{"formula": "Rh2Li3", "sg": "R-3m, No. 166", "case": "at 4 GPa", "xc": "DFT (r2SCAN)", "lattice constant a [Å]": 2.684, "lattice constant c [Å]": 33.81, "density [g/cm³]": 5.353, "mean distance to the nearest neighbour [Å]": 2.606, "mean distance from the Li site to its 12 nearest neighbours [Å]": 2.746}
{"formula": "CaZrSeO6", "sg": "P312", "case": "-1.6% biaxial strain in the (11-20) plane", "xc": "DFT (r2SCAN)", "calculated band gap [eV]": 2.58}
{"formula": "Rb3ErV2O8", "sg": "P-3m1", "case": "+1.2% biaxial strain in the (11-20) plane", "xc": "hybrid DFT (HSE06)", "remark": "not the ground state", "largest spin moment on one atom [μB]": 2.957}
{"formula": "YSi2", "sg": "Cmcm, No. 63", "xc": "AM05", "remark": "doubtful: it includes the strain energy of another functional's geometry", "formation energy [eV per atom]": -0.59}
{"formula": "Ta5Ir4Pd", "sg": "P4/mmm", "xc": "revTPSS", "remark": "doubtful: it includes the strain energy of another functional's geometry", "formation energy [eV per atom]": -0.53}
{"formula": "TiMnO3-II", "case": "at 5 GPa", "xc": "DFT (PBEsol)", "volume [Å³ per atom]": 10.2, "observed": "TiMnO3 (R-3) at ambient pressure: volume = 10.89 Å³/atom (diffraction)"}
{"formula": "La5As4Bi", "sg": "I4/mmm, No. 139", "case": "-3% uniaxial strain along [110], other dimensions held", "xc": "DFT (r2SCAN)", "mean distance to the nearest neighbour [Å]": 3.050, "shortest distance from Bi to its first shell of neighbours [Å]": 3.056, "longest distance from Bi to its first shell of neighbours [Å]": 3.285}
{"formula": "ordered ZrS1.5Se0.5", "sg": "Cm, No. 8", "xc": "vdW-DF-C09", "remark": "doubtful", "volume [Å³ per atom]": 18.4}
{"formula": "MgAgP", "sg": "P4/nmm, No. 129", "xc": "DFT (PBEsol)", "remark": "without LO-TO splitting", "highest zone-center phonon frequency [cm⁻¹]": 330}
{"formula": "PtAuO2", "sg": "P2/m, No. 10", "xc": "SevenNet-0 (machine-learned potential)", "lowest optical phonon at the zone centre (negative if imaginary) [cm⁻¹]": -50.37}
{"formula": "Pd2CoNiSb8", "sg": "P-1", "xc": "DFT (r2SCAN)", "calculated band gap [eV]": 0.00}
{"formula": "V6NiPd", "sg": "Pm-3, No. 200", "xc": "DFT (PBEsol)", "formation energy [eV per atom]": -0.15}
{"formula": "UCoP2", "sg": "P4/nmm, No. 129", "case": "+1% uniaxial strain along [001]", "xc": "hybrid DFT (HSE06)", "remark": "doubtful", "volume [Å³ per atom]": 16.3}
{"formula": "TiSiO4", "sg": "I41/a, No. 88", "case": "+4.5% uniaxial strain along [110], other dimensions held", "xc": "DFT (PBEsol)", "remark": "doubtful", "mean electron effective mass [electron masses]": 3.66}
{"formula": "HgPbS2", "sg": "P-4m2, No. 115", "xc": "DFT (PBEsol)", "formation energy [eV per atom]": -0.21}
{"formula": "FePt8", "sg": "I4/mmm, No. 139", "xc": "DFT (r2SCAN)", "formation energy [eV per atom]": -0.17}
{"formula": "Fe3Co3Ni4", "sg": "P3m1, No. 156", "xc": "MACE-MPA-0 (machine-learned potential)", "volume [Å³ per atom]": 11.3}
{"formula": "VPt4", "sg": "C2/m", "case": "on the lattice of VAu4", "xc": "hybrid DFT (HSE06)", "density of states within about 0.4 eV of the Fermi level [states/eV per atom]": 0.907}
{"formula": "Cs2MgI4", "sg": "P21/m, No. 11", "xc": "PET-MAD-S 1.6+D3(BJ) (machine-learned potential)", "lowest optical phonon at the zone centre (negative if imaginary) [cm⁻¹]": 19.84}
{"formula": "IrCoAl2", "sg": "P4/mmm", "case": "+3% biaxial strain in the (001) plane", "xc": "DFT (r2SCAN)", "remark": "doubtful", "energy relative to the unstrained cell [meV/atom]": 27.16}
{"formula": "Sc2CrNi9", "sg": "P4/mmm, No. 123", "case": "+1.5% uniaxial strain along [001], other dimensions held", "xc": "PBEsol+SOC", "density of states within about 0.4 eV of the Fermi level [states/eV per atom]": 0.875, "largest spin moment on one atom [μB]": 1.200, "largest orbital moment on one atom, in size [μB]": 0.012}
{"formula": "Ba2ZnBi2", "sg": "Ibam, No. 72", "case": "-2.4% uniaxial strain along [010]", "xc": "hybrid DFT (HSE06)", "calculated smallest direct gap [eV]": 0.822, "energy relative to the unstrained cell [meV/atom]": 4.538, "uniaxial stress, positive in tension [GPa]": -1.608}
{"formula": "Cs4AsI", "sg": "R-3m, No. 166", "case": "P2/m order with 50% unlike pairs", "xc": "PET-MAD-S 1.6 (machine-learned potential)", "volume [Å³ per atom]": 58.8}
{"formula": "Cs2TlCrF6", "sg": "Fm-3m, No. 225", "xc": "DFT (r2SCAN)", "net magnetic moment [μB per atom]": 0.30}
{"formula": "Sr3PbO4", "sg": "Pm-3m, No. 221", "xc": "MACE-MPA-0 (machine-learned potential)", "longitudinal speed of sound in a polycrystal [km/s]": 4.910, "transverse speed of sound in a polycrystal [km/s]": 2.783, "elastic Debye temperature [K]": 352.8}
{"formula": "Al2NP", "sg": "R3m, No. 160", "xc": "PET-MAD-S 1.6+D3(BJ) (machine-learned potential)", "remark": "without LO-TO splitting", "highest zone-center phonon frequency [cm⁻¹]": 685}
{"formula": "CuAl2-type Cr2B", "case": "+1% biaxial strain in the (001) plane", "xc": "DFT (r2SCAN)", "strain normal to the (001) plane [%]": -0.759}
{"formula": "La2AgSi", "sg": "Fm-3m, No. 225", "xc": "hybrid DFT (HSE06)", "formation energy [eV per atom]": -0.48}
{"formula": "HfSn4S8Se2", "sg": "C2/m", "case": "+3% biaxial strain in the (001) plane", "xc": "rev-vdW-DF2", "energy relative to the unstrained cell [meV/atom]": 8.847, "mean in-plane stress, positive in tension [GPa]": 1.899}
{"formula": "Pb3S2Te", "sg": "C2/m, No. 12", "case": "Immm order", "xc": "DFT (PBEsol)", "volume [Å³ per atom]": 28.3}
{"formula": "CsCl-type FeSi", "case": "+0.5% biaxial strain in the (111) plane", "xc": "DFT (PBEsol)", "remark": "doubtful: the k-mesh, or the interpolation on it, may be too coarse", "density of states within about 0.2 eV of the Fermi level [states/eV per atom]": 0.351, "mean Fermi velocity [10⁵ m/s]": 1.641}
{"formula": "KNaLiAg3P2", "sg": "R3m, No. 160", "xc": "PET-MAD-S 1.6+D3(BJ) (machine-learned potential)", "remark": "doubtful: the cell is unstable against strain in DFT", "elastic constant C11 [GPa]": -38.43, "elastic constant C12 [GPa]": 128.8, "elastic constant C13 [GPa]": 23.23, "elastic constant C33 [GPa]": 69.66, "elastic constant C44 [GPa]": -14.00}